DFT results

cubic CaHfPb$_2$O$_6$ (F-43m, no. 216) by BEEF-vdW (remark: doubtful) → hole mass (harmonic mean over directions) 1.526 m_e
Hf2Sn3S6Se4 (P3m1), at 1 GPa by HSE06+D3 → lattice constant a 3.676 Å, lattice constant c 29.90 Å, density 5.796 g/cm³, mean distance to the nearest neighbour 2.580 Å, shortest distance from Se to its first shell of neighbours 2.655 Å, longest distance from Se to its first shell of neighbours 2.657 Å
orthorhombic TmCr$_2$Mn$_2$Fe$_8$ (Immm, no. 71) by DFT (PBE) (remark: 4f levels left out) → calculated gap between filled and empty bands at the mesh's k-points, which can be wider than the band gap (0 if under 0.1 eV) 0.00 eV
monoclinic In$_2$Si$_2$O$_7$ (P2$_1$/m, no. 11) by DFT (PBEsol) (remark: doubtful) → hole mass (harmonic mean over directions) 3.775 m_e
monoclinic AlBiO$_3$ (C2/m, no. 12), +1% biaxial strain in the (001) plane by r2SCAN meta-GGA → electron effective mass 0.74 m_e
orthorhombic VMnCoPd (Pmmm, no. 47) by r2SCAN meta-GGA (remark: doubtful) → magnetic moment 0.70 μB/atom
cubic perovskite SrFeO$_3$ (Pm-3m, no. 221), +2% biaxial strain in the (001) plane, other dimensions held by DFT (PBEsol) → density of states within about 0.2 eV of the Fermi level 0.230 states/eV per atom, spin polarisation near the Fermi level -27.73 %, largest spin moment on one atom 2.816 μB, energy relative to the unstrained cell 10.25 meV/atom, mean in-plane stress, positive in tension 7.511 GPa [expt.: SrFeO3 (Pm-3m): ordered moment 2.96 μB (for Fe, at 2 K, by neutron diffraction, on a single crystal)]
W3S2Se2Te2 (P3m1), -2% biaxial strain in the (0001) plane by HSE12s (remark: doubtful: the gap is so narrow that the bands may be crossed or inverted) → calculated smallest direct gap 0.526 eV
hexagonal LaLi$_3$Al$_2$ (P6/mmm, no. 191), +1% uniaxial strain along [11-20] by r2SCAN meta-GGA (remark: doubtful: the cells may differ in a second way, such as a distortion that only some of them made, so their differences needn't come from the stated change) → density of states within about 0.2 eV of the Fermi level 0.632 states/eV per atom
tetragonal Y$_2$PN$_2$ (I4/mmm, no. 139) by BEEF-vdW → formation energy -0.66 eV/atom
rock-salt VN (Fm-3m, no. 225) by PBEsol+SOC → calculated band gap 0.00 eV [expt.: band gap 0 eV (NaCl type, a metal, no gap)]
Mo$_2$S$_2$SeTe, freestanding sheet, +0.8% biaxial strain in its plane by PET-OMAD-S (machine-learned potential) → energy relative to the unstrained cell 1.594 meV/atom, mean in-plane stress, positive in tension 1.035 N/m